DFT results

delafossite CuGaO2 [R-3m], substitutional Cr on the Cu site (Cr_{Cu}), 25% Cr substitution by r²SCAN (remark: doubtful) -> largest spin moment on one atom 3.373 μB
Ce1 Ga1 O3 [R-3c] by HSE06 -> largest spin moment on one atom 0.978 μB
Ba2 F6 Ni1(10-10) slab [P-3m1], film 9.9 angstroms in thickness by r2SCAN+rVV10 -> largest spin moment on one atom 1.740 μB
Cu2 Fe1 Se4 Si1 [Fmm2] by r²SCAN (remark: not the ground state) -> largest spin moment on one atom 3.361 μB
Hf1 Te6 Ti2, 2D form by PBEsol (remark: doubtful) -> largest spin moment on one atom 0.040 μB
NaMgCuF6 [P312] by r²SCAN -> largest spin moment on one atom 1.228 μB
Ir2 Mg2 Sr1, thin (100)-oriented layer, ~11 Å thick, indexed on the ordered crystal's axes, outermost Ir replaced by Co by HISS -> largest spin moment on one atom 1.868 μB
Ac2MnO2Se2 [P-1] by r²SCAN -> largest spin moment on one atom 4.140 μB
Al1 Cr1 Se3 [P21/m], 2D form, number of layers: 1 by PBEsol+U+SOC -> largest spin moment on one atom 3.261 μB, largest orbital moment on one atom, in size 0.004 μB
RbMoPO5Cl [P4/nmm], (100) surface, 9.7 Å film by LDA -> largest spin moment on one atom 0.752 μB
O6 Pb2 Ru1 Ta1(11-20) slab [R-3], film 8.5 angstroms in thickness by r²SCAN -> largest spin moment on one atom 0.693 μB
Cr2 S1 Te5 Ti1 [Cm] by HISS -> largest spin moment on one atom 3.405 μB
O7 Ti2 V2(010) slab [P-1], film 15.0 angstroms in thickness by r2SCAN+rVV10 -> largest spin moment on one atom 1.593 μB
Cl6 Cs2 Cu1 Mn1 [I4/mmm] by LDA -> largest spin moment on one atom 4.309 μB
Mn1 Se4 Y2 [I41/amd] by PBEsol -> largest spin moment on one atom 4.262 μB
Br3 Cs1 Ni1(11-20) slab [P63/mmc], film 11.1 angstroms in thickness by r²SCAN -> largest spin moment on one atom 1.553 μB
rutile (TiO2), substitutional Sr on the Ti site (Sr_{Ti}), 1/16 substitution by EV93 -> largest spin moment on one atom 0.003 μB
NiWO4 [P2/c], (010) surface, 16.9 Å film by HLE16 (remark: not the ground state) -> largest spin moment on one atom 1.522 μB
Cr1 Si2(010) slab [Fddd], film 9.5 angstroms in thickness by PBEsol -> largest spin moment on one atom 1.268 μB
NaCuF3 [Pnma], (100) surface, 8.3 Å film by PBEsol -> largest spin moment on one atom 0.647 μB
LiSr2RuO6 [I4/m], (100) surface, 5.4 Å film by LDA -> largest spin moment on one atom 0.845 μB
I3 In1 Mn1(110) slab [C2/m], film 8.5 angstroms in thickness by PBEsol (remark: not the ground state) -> largest spin moment on one atom 4.329 μB
F6 Li1 Ru1 [P312] by LDA -> largest spin moment on one atom 1.940 μB
Cu2 O7 V2 [Fdd2] by r²SCAN (remark: not the ground state) -> largest spin moment on one atom 0.677 μB; vs measured: ordered moment = 0.93 μB (for Cu, neutron diffraction)